First-principles data

Crystal & Space group & observed & Theory & Calculated energy gap [eV] \\
\hline
perovskite CaO$_3$Ti & Pnma & band gap = 3.6 eV (orthorhombic) & HSE & 3.95 \\
chalcopyrite As$_2$MgSi & - & band gap = 1.83 eV & HSEsol & 1.68 \\
BaO$_6$TeZr & P-31c & - & HSE & 4.71 \\
AsLaO$_4$ & I4$_1$/amd & - & HSE & 6.10 \\
CaN$_6$ & Fddd & - & DD-r2SCANH & 6.36 \\
CdSe$_3$Zn$_2$ & Cc & - & HSE & 2.07 \\
ScAl3N4 & Amm2 & - & GW (G₀W₀@r2SCAN) & 4.59 \\
Cs$_2$Pt$_3$Se$_4$ & Fmmm & - & DD-r2SCANH with spin-orbit coupling & 2.48 \\
Ge19Sb4I4 & P-43n & Ge19Sb4I4 (phase not stated): band gap = 1.16 eV (298 K) & r2SCAN0 & 2.50 \\
Pd$_3$Ti$_2$ & Cmcm & - & r²SCAN & 0.00 \\
CaMgZn4 & F-43m & - & r²SCAN & 0.00 \\
Li$_4$O$_{16}$Sn$_3$V$_5$ & P1 & - & r²SCAN & 0.43 \\
AsInTeZn & Pmn2$_1$ & - & evGW0 & 1.40 \\
SiTe & Pnma & SiTe (amorphous): optical gap = 1.24 eV (mobility edge to mobility edge transition, pump-probe reflectivity) & r2SCAN+rVV10 & 0.00 \\
double perovskite Ba$_2$LuO$_6$Sb & - & - & r2SCANh & 5.43 \\
F$_{10}$KY$_3$ & Fm-3m & - & r2SCAN0 & 10.35 \\